r2SCAN+rVV10 run on rutile TiO2 with 2 Gd for Ti and 1 O vacancy in 16 formula units, lowest arrangement found, stress-free, space group P1, the ideal rutile cell's axes a ≤ b (remark: not checked against measurements; the rutile cell is partly reconstructed; the rutile cell can't hold a distortion that may lower it) finished: length of lattice vector a = 4.636 Å, lattice parameter b = 4.663 Å, unit cell parameter c = 3.057 Å, volume per f.u. = 32.99 Å³, max. cell-angle deviation from 90° = 3.2 deg
DFT (r2SCAN) run on wurtzite Ga0.75Sc0.25N doped with 12.5% Gd on the cation sites, stress-free, one quasi-random Ga30Sc12Gd6N48 cell (remark: not checked against measurements) finished: unit-cell dimension a = 3.372 Å, c lattice parameter = 5.229 Å
DFT-LDA run on zb-GaN:Zn,Hf with Zn on 8.33% and Hf on 8.33% of cation sites, stress-free, one quasi-random Ga40Zn4Hf4N48 cell (remark: not checked against measurements) finished: unit-cell dimension a = 4.498 Å
hybrid DFT (HSE06) run on polar o-HfO2 with 9.38% of the cations replaced by Ce, stress-free, one quasi-random Hf29Ce3O64 cell (remark: not checked against measurements) finished: unit-cell dimension a = 5.275 Å, lattice constant b = 5.072 Å, c lattice parameter = 5.103 Å
DFT (r2SCAN) run on orthorhombic Y3Tl5 (space group Cmcm, No. 63), axes b < a < c finished: length of lattice vector a = 10.029 Å, lattice parameter b = 8.129 Å, unit-cell parameter c = 10.472 Å
DFT (PBEsol) run on planar-constrained hexagonal h-AlN with 12.5% of the cations replaced by Mg and 4.17% by Mo, stress-free, one quasi-random Al40Mg6Mo2N48 cell (remark: not checked against measurements) finished: unit-cell dimension a = 3.339 Å, c lattice parameter = 4.202 Å
DFT (r2SCAN) run on LiHg3 (space group P63/mmc) finished: length of lattice vector a = 6.438 Å, unit-cell parameter c = 4.795 Å; vs measured: a = 6.25 Å (Ni3Sn type)
r2SCAN+rVV10 run on wurtzite AlN co-doped with Zn (16.7% of cation sites) and V (8.33% of cation sites), stress-free, one quasi-random Al36Zn8V4N48 cell (remark: not checked against measurements) finished: unit-cell dimension a = 3.134 Å, c lattice parameter = 5.023 Å
DFT (PBEsol) run on AlN with 27.1% cation-site Sc doping in the layered-hexagonal (h-BN-type) phase, layers held planar, clamped to the wurtzite phase's (0001) plane at +1% biaxial strain, one quasi-random Al35Sc13N48 cell (remark: not checked against measurements) finished: unit-cell dimension a = 3.267 Å, c lattice parameter = 4.408 Å
DFT (r2SCAN) run on Y11Ni4In9 (space group Cmmm), axes c < a < b finished: length of lattice vector a = 14.405 Å, lattice parameter b = 21.633 Å, unit-cell parameter c = 3.643 Å; vs measured: a = 14.327 Å (polycrystal, powder X-ray diffraction, on the paper's own axes)
r2SCAN+rVV10 run on polar orthorhombic (Pca21) HfO2 with La on 6.25% of the cation sites and Ta on 6.25% of the cation sites, (001) film at 0% biaxial strain, one quasi-random Hf28La2Ta2O64 cell (remark: not checked against measurements) finished: unit-cell dimension a = 5.255 Å, lattice constant b = 5.058 Å, c lattice parameter = 5.080 Å
DFT (r2SCAN) run on orthorhombic Ni2Si (space group Pnma, No. 62) finished: length of lattice vector a = 4.9316 Å, lattice parameter b = 3.6976 Å, unit-cell parameter c = 7.0088 Å; vs measured: a = 7.061, b = 4.992, c = 3.741 Å (orthorhombic Co2Si-type, 300 K, Pbnm setting, powder x-ray diffraction, on the paper's own axes)
DFT-LDA run on Al/F co-substituted rutile TiO2 (1 Ti-site Al and 1 O-site F per 8 f.u.), lowest arrangement found, (110) film clamped to the lattice of IrO2, space group Cm, the ideal rutile cell's axes a ≤ b (remark: not checked against measurements) finished: length of lattice vector a = 4.437 Å, lattice parameter b = 4.437 Å, unit cell parameter c = 3.140 Å, volume per f.u. = 30.90 Å³, max. cell-angle deviation from 90° = 0.7 deg
DFT (r2SCAN) run on AlN with 16.7% cation-site Gd doping in the layered-hexagonal (h-BN-type) phase, layers held planar, clamped to the wurtzite phase's (0001) plane at +2% biaxial strain, one quasi-random Al40Gd8N48 cell (remark: not checked against measurements) finished: unit-cell dimension a = 3.297 Å, c lattice parameter = 4.636 Å
r2SCAN+rVV10 run on wurtzite GaN with B on 4.17% of the cation sites, (0001) film at -1% biaxial strain, one quasi-random Ga46B2N48 cell (remark: not checked against measurements) finished: unit-cell dimension a = 3.119 Å, c lattice parameter = 5.159 Å
DFT (PBEsol) run on TiO2 in the rutile structure with Ti partially replaced by La and Mo (2 and 1, respectively, in 8 formula units), lowest arrangement found, stress-free, space group P1, the ideal rutile cell's axes a ≤ b (remark: not checked against measurements; the rutile cell is partly reconstructed) finished: length of lattice vector a = 5.026 Å, lattice parameter b = 5.088 Å, unit cell parameter c = 3.224 Å, volume per f.u. = 39.67 Å³, max. cell-angle deviation from 90° = 12.2 deg
DFT (PBEsol) run on planar-constrained hexagonal h-GaN with 8.33% of the cations replaced by Ca and 8.33% by Ge, stress-free, one quasi-random Ga40Ca4Ge4N48 cell (remark: not checked against measurements) finished: unit-cell dimension a = 3.379 Å, c lattice parameter = 4.621 Å
hybrid DFT (HSE06) run on wurtzite GaN co-doped with Zn (12.5% of cation sites) and Sn (12.5% of cation sites), stress-free, one quasi-random Ga36Zn6Sn6N48 cell (remark: not checked against measurements) finished: unit-cell dimension a = 3.236 Å, c lattice parameter = 5.247 Å
DFT (PBEsol) run on wurtzite-type Al0.75Sc0.25N substituted with beryllium on 12.5% of the cation sites and compensating nitrogen vacancies on 4.17% of the nitrogen sites, stress-free, one quasi-random Al30Sc12Be6N46 cell (remark: not checked against measurements) finished: unit-cell dimension a = 3.210 Å, c lattice parameter = 4.943 Å
DFT (r2SCAN) run on hexagonal Mg3Pt (space group P6_3/mmc, No. 194) finished: length of lattice vector a = 4.588 Å, unit-cell parameter c = 8.301 Å; vs measured: a = 4.577, c = 8.322 Å (diffraction)
DFT (PBEsol) run on anatase TiO2:Dy,Ta (1 Dy and 1 Ta at Ti sites, 8-formula-unit cell), lowest arrangement found, stress-free, space group P1, the ideal anatase cell's axes a ≤ b (remark: not checked against measurements) finished: length of lattice vector a = 3.783 Å, lattice parameter b = 3.842 Å, unit cell parameter c = 10.102 Å, volume per f.u. = 36.71 Å³, max. cell-angle deviation from 90° = 0.4 deg
r2SCAN+rVV10 run on Zr-doped layered hexagonal GaN with charge-compensating cation vacancies (Zr on 12.5%, vacancies on 4.17% of cation sites), layers held flat, stress-free, one quasi-random Ga40Zr6N48 cell (remark: not checked against measurements) finished: unit-cell dimension a = 3.355 Å, c lattice parameter = 4.709 Å
DFT (PBEsol) run on hexagonal BaPt (space group P6_3/mmc, No. 194) finished: length of lattice vector a = 5.003 Å, unit-cell parameter c = 5.394 Å; vs measured: a = 5.057, c = 5.42 Å (293 K, diffraction)
r2SCAN+rVV10 run on wurtzite Al0.75Sc0.25N doped with 8.33% Ga on the cation sites, (0001) film at -3% biaxial strain, one quasi-random Al32Sc12Ga4N48 cell (remark: not checked against measurements) finished: unit-cell dimension a = 3.127 Å, c lattice parameter = 5.167 Å
r2SCAN+rVV10 run on zb-GaN:O (6.25% of anion sites) with compensating cation vacancies (2.08% of cation sites), stress-free, Ga47N45O3 cell (remark: not checked against measurements) finished: unit-cell dimension a = 4.487 Å
DFT (r2SCAN) run on Sc3Cu4Ge4 (space group Immm), axes a < b < c finished: length of lattice vector a = 4.004 Å, lattice parameter b = 6.509 Å, unit-cell parameter c = 13.280 Å
DFT (r2SCAN) run on hexagonal SrPdAs (space group P6_3/mmc, No. 194) finished: length of lattice vector a = 4.285 Å, unit-cell parameter c = 8.946 Å; vs measured: a = 4.242, c = 9.01 Å (295 K, powder XRD)
DFT-LDA run on wurtzite Al0.67Sc0.33N with Y on 8.33% of the cation sites, (0001) film at 0% biaxial strain, one quasi-random Al28Sc16Y4N48 cell (remark: not checked against measurements) finished: unit-cell dimension a = 3.310 Å, c lattice parameter = 4.931 Å
DFT (r2SCAN) run on rhombohedral Zr2Al4C5 (space group R-3m, No. 166) finished: lattice parameter a (hexagonal setting) = 3.342 Å, c_hex = 41.017 Å
DFT (PBEsol) run on perovskite SrHfO3 with 2 Nb for Hf and 1 Sr vacancy in 8 formula units, lowest arrangement found, stress-free, space group P1, pseudocubic axes a ≤ b ≤ c (remark: not checked against measurements) finished: length of lattice vector a = 4.034 Å, lattice parameter b = 4.042 Å, unit cell parameter c = 4.054 Å, volume per f.u. = 66.11 Å³, ⟨B–X–B⟩ angle (B = octahedral cation, X = bridging anion) = 159.9 deg, max. cell-angle deviation from 90° = 0.2 deg
DFT (PBEsol) run on perovskite SrHfO3, (001) film at +2% biaxial strain, space group Pnma, pseudocubic axes a ≤ b (remark: not checked against measurements) finished: length of lattice vector a = 4.153 Å, lattice parameter b = 4.153 Å, unit cell parameter c = 4.021 Å, volume per f.u. = 69.35 Å³, ⟨B–X–B⟩ angle (B = octahedral cation, X = bridging anion) = 157.5 deg
DFT (r2SCAN) run on antifluorite Ir2P (remark: the lattice has imaginary phonons at 295 K in one or more functionals) finished: length of lattice vector a = 5.548 Å; vs measured: a = 5.546 Å (cubic)